Mn2Rh3Ge in P-3m1 was studied in DFT-r2SCAN, where its V/N equals 14 Å^3/atom.
Within WC, Fe2AlB2 in Cmmm (parallel magnetic moments) is found to have a net magnetic moment μ of 0.5 μB/atom. Experimentally, Fe2AlB2 (Cmmm) has a saturation moment per atom of 0.48 μB (2 K, saturation magnetisation).
YSiGe in P-6m2 (ordered P-6m2 structure with 33% unlike-atom pairs) was studied in r²SCAN+SOC, where its V/N equals 20 Å^3/atom.
Ta3Mn8Cd in P3m1 was studied in DFT-HSE06, where its theoretical band gap E_g equals 0.0 eV.
AgAu5Sn4Sb4 in P-1 (under 2 GPa pressure) was studied in DFT-r2SCAN, where its average DOS within approximately ±0.4 eV of the Fermi level equals 0.378 states/eV per atom.
Cs2InI5 in P4/mmm was studied in PBEsol+D3(BJ) (remark: doubtful: it includes the strain energy of another functional's geometry), where its formation energy equals -1.4 eV per atom.
Ti6PtIn in Pm-3 (under 1.5 GPa pressure) was studied in DFT-r2SCAN, where its V/N equals 17 Å^3/atom.
Within DFT-PBEsol, Ru2IrCo3Ni2 in Pmmm (-0.75% biaxial strain in the (001) plane) is found to have a net magnetic moment μ of 0.7 μB/atom.
Sr3Cu2O5 in Cmmm was studied in optPBE-vdW, where its theoretical band gap E_g equals 0.0 eV.
Au5SnAs2 in Immm was studied in DFT-PBEsol, where its lowest zone-centre optic mode frequency (negative when imaginary) equals 23.38 cm-1.
FrK2Cu3Sb2 in R-3m was studied in PET-MAD-S 1.6 (machine-learned potential), where its single-crystal elastic constant C44 equals 16.09 GPa, its Poisson's ratio ν_H in the Hill approximation equals 0.293, its longitudinal sound velocity v_l (polycrystalline) equals 2.699 km/s, its aggregate shear-wave velocity V_S equals 1.460 km/s and its θ_D^el equals 154.8 K.
Y3RhAgPdGa3 in P-6 (-0.75% [11-20] uniaxial strain) was studied in r²SCAN+D3(BJ), where its V/N equals 19 Å^3/atom.